CsK2Mn3F9 [P6_3/mmc] by r2SCAN meta-GGA => largest spin moment on one atom 4.590 μB
YPbPS [P4/mmm] by DFT (PBE) => formation energy -1.06 eV per atom
zirconium orthosilicate [Pmc2_1] by MACE-MPA-0+D3(BJ) (machine-learned potential) => volume 17.6 Å³ per atom [measured: ZrSiO4 (I41/amd): volume = 10.90 Å³/atom (diffraction)]
Re2S3Te [P3m1], on the lattice of Nb2S3Te by DFT (PBE) => density of states within about 0.2 eV of the Fermi level 0.864 states/eV per atom
Mn2P2S3Te3, sheet, +2% biaxial strain in its plane by SevenNet-0 (machine-learned potential) => energy relative to the unstrained cell 3.812 meV/atom, mean in-plane stress, positive in tension 0.821 N/m
Y2BiSbO7 [Imma], +5.4% shear, axes [001] and [010] by DFT (PBE) => calculated smallest direct gap 2.687 eV
YHfRu2 [P4/mmm] by DFT (PBE) => volume 18.3 Å³ per atom
Hg2CuSn [Fm-3m] by PET-OMat-S (machine-learned potential) => formation energy 0.29 eV per atom
ordered AlAs0.5Sb0.5 [P-4m2] by RPBE+D3 => formation energy -0.29 eV per atom
VSSe [P-6m2] by LDA (VWN) => calculated band gap 0.00 eV
ordered Ga0.5Al1.5O3 [R3], +4.5% shear, axes [11-20] and [1-100] by HSE06@PBE => calculated smallest direct gap 6.602 eV [measured: Ga0.5Al1.5O3 (alloy, R-3c): band gap = 7.88 eV (film, XPS energy-loss onset)]
Cd3ZnS2Se2 [Cmm2] by DFT (PBEsol) => lattice constant a 8.232 Å, lattice constant b 8.292 Å, lattice constant c 5.843 Å, density 5.202 g/cm³, mean distance to the nearest neighbour 2.445 Å
hexagonal gallium(III) nitride, +3% isotropic strain within the (0001) plane by DFT (PBEsol) => volume 12.3 Å³ per atom [measured: unstrained GaN (P63mc): volume = 11.52 Å³/atom (diffraction)]
stannic oxide [P6_222] by DFT (PBEsol) (remark: without LO-TO splitting) => highest zone-center phonon frequency 880 cm⁻¹ [measured: SnO2 (rutile, P42/mnm): highest zone-centre phonon = 782 cm⁻¹ (single crystal, B2g, Raman active)]
HfZr2O6 [P-3m1] by r2SCAN meta-GGA (remark: doubtful: it includes the strain energy of another functional's geometry) => formation energy -3.78 eV per atom
Bi2TaNbO8 [Pm], +1.5% uniaxial strain along [100] by PBE0@PBE => calculated band gap 4.19 eV